DFT results

| Crystal | Symmetry | System | Functional | Remark | Result | measured |
|---|---|---|---|---|---|---|
| orthorhombic CN₂NbZr₂ | Imm2 | O_N (site 1 of 2), 10% O | r2SCAN+rVV10 | - | density of states N(E) averaged over approximately EF ± 0.4 eV 0.331 states/eV per atom | - |
| triclinic GeN₄O₂Si₂Ti | P1 | - | GGA-PBEsol | - | E_form -1.49 eV/atom | - |
| tetragonal C₃HfTa₂ | I4/mmm | Zr_Hf, 1 in 5 | WC | - | density of states N(E) averaged over approximately EF ± 0.4 eV 0.294 states/eV per atom | - |
| TaMoCN | P3m1 | - | LDA | - | density of states N(E) averaged over approximately EF ± 0.2 eV 0.280 states/eV per atom; ⟨vF⟩ 3.595 10⁵ m/s | - |
| rhombohedral CHfN₄Zr₄ | R3m | - | r²SCAN | - | density of states N(E) averaged over approximately EF ± 0.4 eV 0.289 states/eV per atom | - |
| monoclinic AlGaLi₂O₄ | C2/m | - | GGA-PBEsol | doubtful | hole effective mass mh* harmonically averaged over directions 1.155 m_0 | - |
| trigonal Ge₄Si₃Sn | P3m1 | neutral Va_Si (site 1 of 6), 48-atom cell | GGA-PBE | doubtful | net spin magnetic moment per cell 0.306 Bohr magnetons; maximum atom-resolved spin moment 0.032 Bohr magnetons | - |
| Ti | - | thin film exposing the (0001) face, about 12 Å thick, with Ta for the outermost Ti | GGA-PBEsol | - | nearest-neighbor distance averaged over all atoms 2.622 Å; thickness t measured between outermost atomic centres 10.81 Å; nearest-neighbour distance from a substitution site to the rest of the slab 2.609 Å | - |
| WMoN2 | Pmc21 | neutral N vacancy (next to 4 Mo and 2 W), 32-atom cell, from the pure elements | GGA-PBEsol | - | E_form 1.96 eV | - |
| tetragonal CNNbTi | I4̄m2 | - | MACE-MPA-0 (machine-learned potential) | - | atomic volume 10.4 Å3/atom | - |
| monoclinic Cs₂MnTe₂ | C2/c | Ag_Mn, 1 in 6 | r²SCAN | - | lattice parameter along the a axis 10.75 Å; b-axis length 15.42 Å; unit-cell edge length c 7.231 Å; average nearest-neighbor distance at the 4-coordinate dopant site 2.852 Å; relative change in mean atomic volume 0.258 % | - |
| trigonal Al₄SSe₃ | P3m1 | Cd_Al (site 2 of 4), 1 in 16 | PBE+D3 | doubtful: the moment doesn't fit the electron count, so bands are partly filled on this k-mesh | net spin magnetic moment per cell 0.556 Bohr magnetons; maximum atom-resolved spin moment 0.027 Bohr magnetons | - |
| trigonal Al₂Si₂Sr(112̄0) surface | P3̄m1 | 6.3 Å film | PBE+D4 | doubtful: it includes the strain energy of another functional's geometry | surface energy σ 1.02 J m-2 | - |
| cubic PdTe₂ | Pa3̄ | As_Te, 1 in 16 | LDA | doubtful: it includes the strain energy of another functional's geometry | substitution energy E_sub 0.29 eV | - |
| rhombohedral LiS₂Y | R3̄m | neutral Cuᵢ, 28-atom cell, from the pure elements | GGA-PBE | doubtful: it includes the strain energy of another functional's geometry | E_form 1.84 eV | - |
| trigonal C₂HfSi | P3m1 | In_Si (site 3 of 3), 1 in 9 | MS2 | doubtful | net spin magnetic moment per cell 0.906 Bohr magnetons | - |
| willemite-II N₄Si₃ | - | - | GGA-PBE | - | E_form -0.99 eV/atom | N4Si3 (P63): formation enthalpy -828 kJ/mol, or -1.226 eV/atom (powder, 298.15 K, fluorine combustion calorimetry) |
| monoclinic Mo₃Te₈Zr | Pm | Br_Te (site 3 of 8), 1 in 16 | r2SCAN+D3(BJ) | - | density of states N(E) averaged over approximately EF ± 0.4 eV 0.484 states/eV per atom | - |
| orthorhombic AlNbO₄ | Cmc2₁ | - | GGA-PBE | - | effective mass of electrons 2.52 m_0 | - |
| Mo4S5Te3 | P3m1 | P substituting for S (site 1 of 5), 1 in 20 | MACE-MPA-0+D3(BJ) (machine-learned potential) | - | substitution energy E_sub 1.52 eV | - |
| monoclinic BiSb₃Se₂Te₄ | Cm | atomically thin sheet, 1 layer | MACE-MPA-0+D3(BJ) (machine-learned potential) | - | cleavage energy Ecl 0.44 J m-2 | - |
| tetragonal Ag₂AlInSe₄ | I4̄ | - | PBE+D3(BJ) | - | calculated direct band gap 0.515 eV | - |
| monoclinic Ga₃InS₂Se₂ | Pm | - | SevenNet-0+D3(BJ) (machine-learned potential) | - | bulk modulus B0 29 GPa | - |
| monoclinic GeHg₄Se₈Sn | C2 | - | GGA-PBE | - | effective mass of electrons 0.06 m_0 | - |
| rock salt HfN(001) surface | Fm3̄m | 6.8 Å film | PW91 | - | work function φ 2.36 eV | HfN (Fm-3m): work function 3.7 eV |
| δ-GaSe | P63mc | sheet, 2 layers | r2SCAN+D4 | - | hole effective mass mh* harmonically averaged over directions 2.012 m_0 | - |
| orthorhombic TaW₂(001) surface | Fmmm | 20.3 Å film | rev-vdW-DF2 | - | density of states N(E) averaged over approximately EF ± 0.2 eV 0.549 states/eV per atom | - |
| FePdSi4 | R-3m | (11-20) surface, 3.8 Å film | LDA | doubtful: it includes the strain energy of another functional's geometry | surface energy σ 1.67 J m-2 | - |
| CuPt-ordered In2AsSb | R3m | (11-20) surface, 4.5 Å film | PBEsol+D3 | - | calculated direct band gap 1.588 eV | InAs0.50Sb0.50 (alloy, zinc blende, F-43m): band gap 0.11 eV (film, 5 K, magneto-infrared transmission) |
| YNbO4 | P2/c | (001) surface, 5.3 Å film | GGA-PBE | - | electron affinity (EA) 2.90 eV | - |
| monoclinic GePt₂Si | P2₁/m | - | PET-OMAD-S (machine-learned potential) | without LO-TO splitting | top zone-centre optical mode 380 cm⁻¹ | - |
| YBiO4 | I41/amd | Pb substituting for Y, 1 in 4 | r²SCAN | doubtful | calculated widest band gap in the vicinity of the Fermi level 0.399 eV | - |